{"formula": "RhCo6Ni2Al3", "sg": "Fmmm", "xc": "r2SCAN+rVV10", "density of electronic states g(E) within roughly 0.4 eV on either side of the Fermi level [states/eV per atom]": 0.764, "spin polarization P close to the Fermi level [%]": -56.16, "largest local magnetic moment (spin contribution) [μB]": 1.913}
{"formula": "In4Ir2Y3", "sg": "P-6, #174", "xc": "r2SCAN+D3(BJ)-ATM", "ΔH_f [eV atom⁻¹]": -0.79}
{"formula": "GaCrF4", "sg": "C2/c, #15", "case": "substitutional germanium on the gallium site, 1 in 6", "xc": "HSE06", "remark": "doubtful: the run may have ended in a false, metastable or unconverged electronic or spin state", "calculated largest gap near E_F [eV]": 2.431, "calculated highest occupied to lowest unoccupied eigenvalue gap [eV]": 2.431, "largest local magnetic moment (spin contribution) [μB]": 3.678}
{"formula": "P2S7", "sg": "P-1", "case": "Sb substituting for S (site 3 of 7), 1 in 28", "xc": "r2SCAN+D4", "net spin magnetization integrated over the cell [μB]": 1, "largest local magnetic moment (spin contribution) [μB]": 0.305}
{"formula": "CuNi3", "sg": "R-3m, #166", "case": "(11-20) facet, 6.2 Å film", "xc": "r²SCAN", "vacuum work function [eV]": 4.48}
{"formula": "ordered Mg0.4Zn0.6S0.8Te0.2", "sg": "R3m, #160", "case": "(11-20) facet, 5.9 Å film", "xc": "N12", "IP [eV]": 5.49}
{"formula": "C40 chromium disilicide", "sg": "P6_222, #180", "case": "substitutional tin on the chromium site, 1 in 9", "xc": "GGA-PBEsol", "ΔE_sub [eV]": 7.12}
{"formula": "BaSe3 (barium triselenide)", "sg": "Cmcm, #63", "case": "(001) facet, 5.8 Å film", "xc": "GGA-PBEsol", "calculated band-gap energy [eV]": 0.76, "measured": "bulk BaSe3 (P-421m): band gap 1.6 eV (powder, optical absorption edge)"}